First-principles data

## AlOCl [Pmmn]
HSE06+D3 results
average volume per atom: 14 A^3/atom
experiment: volume 16.71 Å³/atom (diffraction)

## BaLa2ZnS5 [I4/mcm]
PBE results
crystal density: 4.83 g/cm3
formation energy with respect to competing phases: 4 meV atom⁻¹
E_coh: 4.87 eV/atom

## GdPdGa [Pnma]
PBE results
crystal density: 9.07 g/cm3
formation energy with respect to competing phases: -61 meV atom⁻¹
E_coh: 4.21 eV/atom
total density of states (TDOS) at EF: 0.66 per eV per atom

## NaScS2 [R-3m]
PBE results
net spin moment: 0.0 Bohr magnetons per atom